First-principles data

Compound, Symmetry, Case, Functional, Result, experiment
GeSc2Se2Te2, "Imm2, orthorhombic", -, DFT (LDA), enthalpy of formation -0.99 eV/atom, -
NaIF2, "R-3m, rhombohedral", -, PBEsol+D3(BJ), enthalpy of formation -1.79 eV/atom, -
SnO2, "P3221, trigonal", external pressure of 8 GPa, DFT (r2SCAN), mean atomic volume 12.5 Å³ per atom, SnO2 (P42/mnm) at ambient pressure: volume 11.91 Å³/atom (diffraction)
Zn2Na, "Fd-3m, cubic", external pressure of 2.5 GPa, DFT-PBEsol, mean atomic volume 17.1 Å³ per atom, -